ScRhGaAl$_4$ (space group P4/mmm) by r2SCAN meta-GGA (remark: metallic, and in good metals electrons carry most of the heat) => electronic contribution to the thermal conductivity at 300 K (Wiedemann–Franz law) 55 W/mK, Pugh's ratio B/G 1.55, longitudinal elastic wave velocity (v$_l$) 6.62 km s⁻¹, shear wave velocity 3.90 km s⁻¹, average sound velocity 4.32 km s⁻¹, Θ$_D$ 503 K, glass limit of κ$_{lat}$ 1.2 W/mK
LaRu2B2 (space group Fddd) by r2SCAN meta-GGA (remark: metallic, and in good metals electrons carry most of the heat) => electronic contribution to the thermal conductivity at 300 K (Wiedemann–Franz law) 13 W/mK, Pugh's ratio B/G 3.03, longitudinal elastic wave velocity (v$_l$) 5.66 km s⁻¹, shear wave velocity 2.71 km s⁻¹, average sound velocity 3.04 km s⁻¹, Θ$_D$ 367 K, glass limit of κ$_{lat}$ 1.0 W/mK; vs experimental value: LaRu2B2 (LaRu2B2-type orthorhombic, F222): Debye temperature 343 K (ceramic, calorimetric, heat capacity)
Sc$_5$AsSe$_4$ (space group Immm) by r2SCAN meta-GGA (remark: metallic, and in good metals electrons carry most of the heat) => electronic contribution to the thermal conductivity at 300 K (Wiedemann–Franz law) 20 W/mK, Pugh's ratio B/G 1.80, longitudinal elastic wave velocity (v$_l$) 5.53 km s⁻¹, shear wave velocity 3.12 km s⁻¹, average sound velocity 3.47 km s⁻¹, Θ$_D$ 378 K, glass limit of κ$_{lat}$ 0.88 W/mK
HfNi$_6$Ga (space group P4/mmm) by r2SCAN meta-GGA (remark: metallic, and in good metals electrons carry most of the heat) => electronic contribution to the thermal conductivity at 300 K (Wiedemann–Franz law) 40 W/mK, Pugh's ratio B/G 2.26, longitudinal elastic wave velocity (v$_l$) 5.51 km s⁻¹, shear wave velocity 2.91 km s⁻¹, average sound velocity 3.25 km s⁻¹, Θ$_D$ 425 K, glass limit of κ$_{lat}$ 1.2 W/mK
ZrTiCu$_2$Si$_4$ (space group P4mm) by r2SCAN meta-GGA (remark: metallic, and in good metals electrons carry most of the heat) => electronic contribution to the thermal conductivity at 300 K (Wiedemann–Franz law) 23 W/mK, Pugh's ratio B/G 1.48, longitudinal elastic wave velocity (v$_l$) 6.99 km s⁻¹, shear wave velocity 4.17 km s⁻¹, average sound velocity 4.61 km s⁻¹, Θ$_D$ 563 K, glass limit of κ$_{lat}$ 1.4 W/mK
Ta$_4$CoP (space group P4/mcc) by r2SCAN meta-GGA (remark: metallic, and in good metals electrons carry most of the heat) => electronic contribution to the thermal conductivity at 300 K (Wiedemann–Franz law) 6.8 W/mK, Pugh's ratio B/G 1.87, longitudinal elastic wave velocity (v$_l$) 5.27 km s⁻¹, shear wave velocity 2.95 km s⁻¹, average sound velocity 3.28 km s⁻¹, Θ$_D$ 392 K, glass limit of κ$_{lat}$ 1.0 W/mK
HfAl$_4$C$_4$ (space group P$\bar{3}$m1) by r2SCAN meta-GGA (remark: metallic, and in good metals electrons carry most of the heat) => electronic contribution to the thermal conductivity at 300 K (Wiedemann–Franz law) 6.7 W/mK, Pugh's ratio B/G 1.39, longitudinal elastic wave velocity (v$_l$) 8.34 km s⁻¹, shear wave velocity 5.05 km s⁻¹, average sound velocity 5.58 km s⁻¹, Θ$_D$ 733 K, glass limit of κ$_{lat}$ 2.0 W/mK
Y$_2$RhPd (space group P4/mmm) by r2SCAN meta-GGA (remark: metallic, and in good metals electrons carry most of the heat) => electronic contribution to the thermal conductivity at 300 K (Wiedemann–Franz law) 68 W/mK, Pugh's ratio B/G 3.01, longitudinal elastic wave velocity (v$_l$) 4.44 km s⁻¹, shear wave velocity 2.13 km s⁻¹, average sound velocity 2.40 km s⁻¹, Θ$_D$ 260 K, glass limit of κ$_{lat}$ 0.64 W/mK